DFT results

| Compound | Space group | Theory | Result | expt. |
|---|---|---|---|---|
| VMoO5 | Cm | r2SCAN+U+rVV10 shifted to the HSE06 gap | refractive index at 589 nm (nearly perpendicular to the bc plane) 2.87; refractive index at 589 nm (along b) 2.49; refractive index at 589 nm (at 5° from c) 2.53 | - |
| KBiMgI6 | P312 | r2SCAN+rVV10 | electron effective mass 0.99 electron masses | - |
| FeNi2Pt | I-4m2 | r²SCAN | interband ε2 (0.5 eV) 68; interband ε2 (0.75 eV) 34; interband ε2 (1 eV) 25; interband ε2 (1.25 eV) 32; interband ε2 (1.5 eV) 38; interband ε2 (2 eV) 34 | - |
| LaAtCl2 | P2_1/m | r2SCAN+rVV10 | hole mass (along a) 0.64 m_e; hole mass (along b) 2.3 m_e | - |
| Pt2PdIn | P2_1/m | r²SCAN | mean interband ε2 from 800 to 2500 nm 44 | - |
| Sc6WBi2 | P-62m | r²SCAN | calculated band gap 0.00 eV | - |
| La2Ir3PtAl4 | P-4m2 | r²SCAN | mean Bader charge (La) 1.62 e; mean Bader charge (Ir) -2.89 e; mean Bader charge (Pt) -1.99 e; mean Bader charge (Al) 1.86 e | - |
| MgSn2Se4 | C2 | r2SCAN+rVV10 | nearest neighbours (Sn–Se) 2.52 Å; nearest neighbours (Mg–Se) 2.56 Å | - |
| Sr2ZnBi2 | Cmc2_1 | HSE06 | calculated band gap 0.44 eV | - |
| TiFe2Pd8 | C2/m | r²SCAN | site moments (Ti) -0.41 μB; site moments (Fe) 3.45 μB | - |
| Co3Rh2Pt2 | C2/m | r²SCAN | elastic constant (C46) -12.7 GPa | - |
| C15H19NO4S | P2_1 | r2SCAN+rVV10 | nearest neighbours (H–O) 1.01 Å; nearest neighbours (C–H) 1.08 Å; nearest neighbours (C–O) 1.22 Å; nearest neighbours (C–N) 1.35 Å; nearest neighbours (C–C) 1.39 Å; nearest neighbours (C–S) 1.81 Å | - |
| FrRb4Br5 | Immm | HSE06 | calculated least direct gap 5.29 eV; calculated band gap with spin-orbit coupling 5.06 eV; calculated least direct gap with spin-orbit coupling 5.13 eV | - |
| ordered AlAs0.5P0.5 | I-42d | r²SCAN | electron mass (in the ab plane) 0.33 m_e; electron mass (along c) 0.35 m_e | - |
| Ba2MnTe2F2 | P-4m2 | r2SCAN+rVV10 | magnetic moment 0.00 μB per atom | - |
| AlP3O9 | Cc | r²SCAN | volume 11.7 Å³ per atom | AlP3O9 (P21/c): volume = 13.98 Å³/atom (296 K, diffraction) |
| Li4HfIrO6 | C2 | r²SCAN | nearest neighbours (Ir–O) 2.01 Å; nearest neighbours (Li–O) 2.04 Å; nearest neighbours (Hf–O) 2.07 Å | - |
| Y2CuAl | P4/mmm | r²SCAN | elastic constant (C11) 110 GPa; elastic constant (C12) 41.1 GPa; elastic constant (C13) 53.1 GPa; elastic constant (C33) 111 GPa; elastic constant (C44) 49.5 GPa; elastic constant (C66) 49.3 GPa | - |
| Ba2YNpO6 | C2/m | r²SCAN | formation energy -3.46 eV per atom | - |
| Ta6NbAl | Pm-3 | r²SCAN | nearest neighbours (Ta–Ta) 2.60 Å; nearest neighbours (Ta–Al) 2.92 Å; nearest neighbours (Ta–Nb) 2.92 Å | - |
| C14H22CoN4O12 | P-1 | r2SCAN+rVV10 | energy above hull 113 meV/atom; cohesive energy 4.74 eV/atom; density 1.77 g/cm³ | - |
| RbYHgTe3 | Cmcm | r2SCAN+rVV10 | volume 34.9 Å³ per atom | - |
| C7H11N3O4 | P2_1 | r2SCAN+rVV10 | volume 9.0 Å³ per atom | - |
| CsBiNb2O7 | Pmc21 | r²SCAN | electrons per atom (filled shells, Cs 5p) 6.0; band centre from the valence band top (filled shells, Cs 5p) -6.30 eV; electrons per atom (filled shells, Bi 6s) 1.8; band centre from the valence band top (filled shells, Bi 6s) -7.64 eV; electrons per atom (filled shells, Bi 6p) 1.3; band centre from the valence band top (filled shells, Bi 6p) -3.23 eV | - |